DFT results

Within GGA-PBE, In2Ga3P5 (space group No. 44) is found to have a lowest zone-center optical phonon frequency (negative if imaginary) of 59.41 cm-1.
Within PBEsol+D3(BJ), a neutral Se vacancy (V_Se) in Sb2SSeI2 (space group No. 11) (24-atom cell) is found to have a computed largest energy gap near the Fermi level of 1.221 eV and a computed gap between the highest occupied and lowest unoccupied levels of 1.221 eV.
TiNbInC (space group P-6m2) was studied in GGA-PBE, where its incompressibility equals 146 GPa.
Within LDA, a 2D slab of NbW3S8 (space group No. 8) (1 layer) is found to have a near-Fermi-level density of states (DOS, window half-width ≈ 0.2 eV) of 0.304 states/eV per atom.
The (001) surface of CuAl5 (space group P2/m) (6.7 Å film) was studied in GGA-PBE, where its vacuum work function equals 4.04 eV.
Within LDA, Sb substituting for Ti (next to 3 S and 3 Se) in Ti4S2Se3Te3 (space group P3m1) (6.25% Sb) is found to have a near-Fermi-level density of states (DOS, window half-width ≈ 0.4 eV) of 0.651 states/eV per atom.
Within PBEsol+U, Na3AgO2 (space group No. 167) is found to have a volume of 15.8 Å³/atom. Experimentally, Na3AgO2 (Ibam) has a volume of 14.68 Å³/atom (diffraction).
A Ge atom occupying a Si lattice site (Ge_Si) in alpha-ThSi2-type LaSi2 (space group No. 141) (1 in 20) was studied in LDA, where its near-Fermi-level density of states (DOS, window half-width ≈ 0.4 eV) equals 0.500 states/eV per atom.
A neutral In-on-Na antisite defect (In_Na) in NaInOS (space group No. 25) (32-atom cell) was studied in GGA-PBE, where its computed largest energy gap near the Fermi level equals 0.531 eV and its computed gap between the highest occupied and lowest unoccupied levels equals 0.531 eV.
In3GaS4 (space group No. 8) was studied in LDA, where its volume equals 23.9 Å³/atom.
In3GaP4 (space group No. 215) was studied in HSE06@PBE, where its computed band gap equals 1.56 eV. In the lab, In0.75Ga0.25P (P63mc) shows a band gap of 1.6 eV (nanostructure, 10 K, photoluminescence assigned to band-to-band emission).
Within GGA-PBE, a (001) slab of rock-salt TaC (4.5 Å film) is found to have a γ_surf of 1.73 J/m^2. Experimentally, TaC (phase not stated) has a mean surface energy of 1.29 J/m² (1373 K).
InGaS2 (space group R3m) was studied in LDA, where its volume equals 22.7 Å³/atom.
Within GGA-PBE, HfSiC2 (space group No. 160) (remark: without LO-TO splitting) is found to have an ω_max(Γ) of 766 cm-1.
A (100) slab of theta-Al2O3 (11.6 Å film) was studied in rigid-ion Morse (force field), where its γ_surf equals 1.72 J/m^2. In experiments on Al2O3 (phase not stated), the mean surface energy is 0.905 J/m² (face).
A 2D slab of Hf2S3Se (space group No. 8) (2 layers) was studied in r2SCAN+rVV10 (remark: doubtful), where its average electron effective mass equals 0.41 m0.
Within GGA-PBE, HfGeO4 (space group I41/a) is found to have an a-axis lattice constant of 4.888 Å, a length of lattice vector c of 10.59 Å, a density of 8.269 g/cm3, a mean nearest-neighbour distance of 1.851 Å and a minimum interatomic distance of 1.795 Å. In experiments on it, a = 4.862 Å (scheelite, X-ray diffraction).
Within r2SCAN+D3(BJ), a (11-20) slab of Ga3Al2P5 (space group No. 160) (3.9 Å film) (remark: doubtful: it includes the strain energy of another functional's geometry) is found to have a γ_surf of 0.88 J/m^2.
A (100) slab of KZnBi (space group No. 129) (9.4 Å film) was studied in GGA-PBEsol, where its γ_surf equals 0.30 J/m^2.
Within GGA-PBE, the (100) surface of FeCoB2 (space group Pmn21) (7.5 Å film) is found to have a γ_surf of 2.99 J/m^2.
Within SevenNet-l3i5 (machine-learned potential), BaSO3 (space group No. 62) is found to have a G_Hill of 17.95 GPa, an isotropic Young's modulus in the Voigt–Reuss–Hill (VRH) scheme of 47.03 GPa, a maximum zone-centre vibrational frequency of the computational cell of 936.2 cm-1, a Hill-averaged Poisson ratio of 0.310, a polycrystalline longitudinal sound velocity of 3.934 km s⁻¹ and a transverse acoustic velocity vT in polycrystalline form of 2.064 km s⁻¹.
YInH6O6 (space group No. 174) was studied in SevenNet-l3i5+D3(BJ) (machine-learned potential), where its G_Hill equals 8.19 GPa, its isotropic Young's modulus in the Voigt–Reuss–Hill (VRH) scheme equals 23.50 GPa, its maximum zone-centre vibrational frequency of the computational cell equals 3700 cm-1 and its Hill-averaged Poisson ratio equals 0.434.
A Sc atom occupying a Hf lattice site (Sc_Hf) in HfTiSi2 (space group No. 11) (under -0.8% of biaxial strain in the (001) plane (on the ordered crystal's own axes), 12.5% Sc) was studied in SCAN, where its near-Fermi-level density of states (DOS, window half-width ≈ 0.4 eV) equals 0.337 states/eV per atom.
The (110) surface of zircon-type LuVO4 (space group I41/amd) (5.0 Å film) was studied in GGA-PBE, where its conduction band minimum below the vacuum level equals 4.59 eV.
Within RPBE, an In atom occupying an Al lattice site (In_Al) in cubic AlP (1 in 16) is found to have a substitution energy E_sub of 0.90 eV.
Within MS2, TiGeO4 (space group No. 88) (remark: doubtful: it includes the strain energy of another functional's geometry) is found to have an E_form of -2.32 eV per atom.
A 2D slab of VCrBr6 was studied in GGA-PBE, where its maximum local spin moment equals 2.759 Bohr magnetons.
Within MACE-MPA-0 (machine-learned potential), YSc6N7 (space group No. 166) is found to have an incompressibility of 183 GPa.
A (110) slab of Heusler Ni2MgSn (6.5 Å film) was studied in PBE+rVV10L, where its vacuum work function equals 4.32 eV.
Within PBE0@PBE, a neutral O vacancy (V_O) (next to 1 Ge and 2 Sn) in SnGeO4 (space group No. 119) (30-atom cell) is found to have a computed largest energy gap near the Fermi level of 2.834 eV and a computed gap between the highest occupied and lowest unoccupied levels of 2.834 eV.
A (010) slab of InGaN2 (space group No. 8) (5.0 Å film) was studied in vdW-DF2, where its IP equals 5.54 eV.
Ti2TaNbSi8 (space group No. 6) was studied in r²SCAN, where its average bond length from Nb to its 10 closest atoms equals 2.699 Å and its average bond length from Ta to its 10 closest atoms equals 2.698 Å.